[HSE06 hybrid DFT] CsKSe (space group P4/nmm), on the lattice of CsTlSe: calculated smallest direct gap = 2.952 eV, reciprocal of the direction-averaged inverse hole effective mass = 1.599 m0, median ħω of optical transitions = 6.445 eV
[HSE06+D3] C10H9BrN2O (space group P-1): calculated smallest direct gap = 4.075 eV
[evGW0@r2SCAN] GaAlPAs (space group #25), under 1.5 GPa: calculated smallest direct gap = 2.215 eV
[HSE06+D3] C2H8FN4O4P (space group #9), uniaxial strain ∥ [001]: -1.6%: calculated smallest direct gap = 6.694 eV, E_strain = 0.293 meV/atom, uniaxial stress σ (positive in tension) = -0.272 GPa
[QSGW] chalcopyrite MgSiP2 (space group #122), uniaxial strain ∥ [110]: -4.5%: calculated smallest direct gap = 2.353 eV [experiment: unstrained MgSiP2 (chalcopyrite, I-42d): band gap = 2.34 eV (UV-vis-NIR transmittance)]
[EV93] C2HgN2 (space group #122), shear strain of +3% between the [110] and [001] directions: calculated smallest direct gap = 5.219 eV
[r2SCAN+D3(BJ)] CFN (space group #59): calculated smallest direct gap = 6.190 eV
[PBE0] fluorite-type SiO2 (space group Fm-3m): calculated smallest direct gap = 4.400 eV [experiment: SiO2 (P42/mnm): optical gap = 8.75 eV (single crystal, 290 K, optical absorption threshold)]